{"formula": "ordered In0.5Al0.5P0.5Sb0.5", "sg": "#25", "xc": "r²SCAN+D4", "mean atomic volume [Å^3/atom]": 26.9}
{"formula": "Ag2PtPd", "sg": "#123", "xc": "MACE-MPA-0 (machine-learned potential)", "mean atomic volume [Å^3/atom]": 16.6}
{"formula": "ordered Sn0.5Ge0.5Se0.5Te0.5", "sg": "#99", "case": "1.5 GPa", "xc": "PBEsol", "remark": "without LO-TO splitting", "top zone-centre optical mode [cm^-1]": 165}
{"formula": "ordered BaS0.5Se0.5", "sg": "#123", "xc": "LDA", "calculated bandgap [eV]": 1.73}
{"formula": "YGa3", "sg": "#221", "xc": "LDA", "mean atomic volume [Å^3/atom]": 18.0}
{"formula": "ordered InAl0.5Ga0.5O3", "sg": "#8", "xc": "r2SCAN", "calculated bandgap [eV]": 2.64}
{"formula": "MgCu2Sn", "sg": "Fm-3m", "xc": "PET-OMAD-S (machine-learned potential)", "mean atomic volume [Å^3/atom]": 15.6}
{"formula": "gamma-germanium nitride", "sg": "#227", "case": "5 GPa", "xc": "r2SCAN", "remark": "without LO-TO splitting", "top zone-centre optical mode [cm^-1]": 880, "observed": "Ge3N4 (Fd-3m) at ambient pressure: highest zone-centre phonon 856 cm⁻¹ (powder, Raman spectroscopy)"}
{"formula": "MgCdSeTe", "sg": "R3m", "xc": "HSE06", "calculated bandgap [eV]": 1.80}
{"formula": "ordered PbS0.25Se0.25Te0.5", "sg": "#160", "xc": "PBEsol", "heat of formation [eV per atom]": -0.28}
{"formula": "pyrite iron disulfide", "sg": "#205", "case": "10 GPa", "xc": "PET-MAD-S 1.6 (machine-learned potential)", "mean atomic volume [Å^3/atom]": 12.4, "observed": "FeS2 (Pa-3) at ambient pressure: volume 13.24 Å³/atom (diffraction)"}
{"formula": "CaF2-type nickel disilicide", "xc": "PBEsol+DMFT", "largest long-lived d-shell local moment in the paramagnetic state [μ_B]": 0.016, "largest instantaneous d-shell magnetic moment [μ_B]": 0.973, "quasiparticle mass enhancement": 1.062}
{"formula": "rock-salt MgSe", "sg": "Fm-3m", "case": "-3% biaxial strain in the (001) plane, other dimensions held", "xc": "GW (G₀W₀@LDA)", "calculated smallest valence-to-conduction band gap at the same k-point [eV]": 3.932, "observed": "unstrained MgSe (zinc blende, F-43m): band gap 4.05 eV (300 K)"}
{"formula": "SbRuO3", "sg": "#161", "xc": "HISS", "remark": "doubtful: it relaxed to a cell whose proportions differ from the given one's by over 8%", "calculated bandgap [eV]": 0.00}
{"formula": "magnesium scandium selenide", "sg": "#121", "xc": "r²SCAN+D3(BJ)-ATM", "remark": "without LO-TO splitting", "top zone-centre optical mode [cm^-1]": 304}
{"formula": "WPt2Cu", "sg": "#47", "xc": "PET-MAD-S 1.6 (machine-learned potential)", "mean atomic volume [Å^3/atom]": 14.5}
{"formula": "BaCa2P2", "sg": "#164", "case": "+3% [11-20] uniaxial strain, lateral dimensions fixed", "xc": "PBEsol", "ΔE vs. the undeformed cell [meV per atom]": 5.970, "σ (uniaxial, tension positive) [GPa]": 2.099}
{"formula": "Pd3Cu2Ge", "sg": "#65", "case": "uniaxially strained by -3% along [010]", "xc": "r2SCAN", "mean atomic volume [Å^3/atom]": 13.6}
{"formula": "ordered In0.25Ga0.5Al0.25Sb0.5As0.5", "sg": "#8", "case": "uniaxially strained by -2% along [001]", "xc": "HSE06", "remark": "without LO-TO splitting", "top zone-centre optical mode [cm^-1]": 348}
{"formula": "Ba2SrH3O3Br3", "sg": "#146", "case": "+2% [11-20] uniaxial strain, lateral dimensions fixed", "xc": "r2SCAN", "frequency of the lowest Γ-point optical mode (negative values denote imaginary frequencies) [cm^-1]": 42.08, "orientationally averaged electronic relative permittivity ε_r,∞": 2.999, "long-wavelength refractive index n_∞ averaged over polarisation directions": 1.732}
{"formula": "ordered Sc0.5In0.25Ga0.25N", "sg": "#160", "xc": "r2SCAN", "frequency of the lowest Γ-point optical mode (negative values denote imaginary frequencies) [cm^-1]": 103.8, "κ_ph(300 K) perpendicular to the c axis [W m⁻¹ K⁻¹]": 6.553}
{"formula": "Rb2SrMgSb2", "sg": "#115", "xc": "PET-OMAD-S (machine-learned potential)", "C44 [GPa]": 8.00, "ν (Hill average)": 0.275, "polycrystalline longitudinal elastic wave velocity v_l [km/s]": 2.915, "shear sound speed (polycrystalline) [km/s]": 1.623, "Debye characteristic temperature from elastic data [K]": 159.6}
{"formula": "KCs4CuO2Se", "sg": "#123", "xc": "MACE-MPA-0 (machine-learned potential)", "C44 [GPa]": 5.60, "ν (Hill average)": 0.322, "polycrystalline longitudinal elastic wave velocity v_l [km/s]": 2.897, "shear sound speed (polycrystalline) [km/s]": 1.485, "Debye characteristic temperature from elastic data [K]": 151.1}
{"formula": "TiFe2Pb", "sg": "Fm-3m", "xc": "r2SCAN", "remark": "doubtful: the gap is so narrow that the bands may be crossed or inverted", "calculated bandgap [eV]": 0.11}
{"formula": "CaLa2SnN", "sg": "#123", "xc": "PBEsol", "mean atomic volume [Å^3/atom]": 24.8}
{"formula": "Al2NP", "sg": "#160", "xc": "rSCAN", "mean atomic volume [Å^3/atom]": 14.9}
{"formula": "La6Al3Ga2Ge", "sg": "#5", "xc": "PET-MAD-S 1.6 (machine-learned potential)", "heat of formation [eV per atom]": -0.61}
{"formula": "Hf3SnO8", "sg": "#121", "case": "biaxially strained by +2.4% in the (001) plane", "xc": "r²SCAN+D3(BJ)-ATM", "calculated smallest valence-to-conduction band gap at the same k-point [eV]": 4.100}
{"formula": "sulfur", "sg": "#63", "case": "8 GPa", "xc": "TPSSh", "calculated smallest valence-to-conduction band gap at the same k-point [eV]": 1.369}
{"formula": "ZrV3", "sg": "#225", "xc": "OFR2", "near-Fermi-level density of states (DOS, window half-width ≈ 0.2 eV) [states/eV per atom]": 1.722, "mean Fermi speed [10⁵ m/s]": 3.332}
{"formula": "Ru7Ir", "sg": "#187", "xc": "HSEsol+SOC", "calculated bandgap [eV]": 0.00}
{"formula": "LiLa2AuO2Te2", "sg": "P-4m2", "xc": "PBEsol", "remark": "doubtful", "static relative permittivity": 20.7}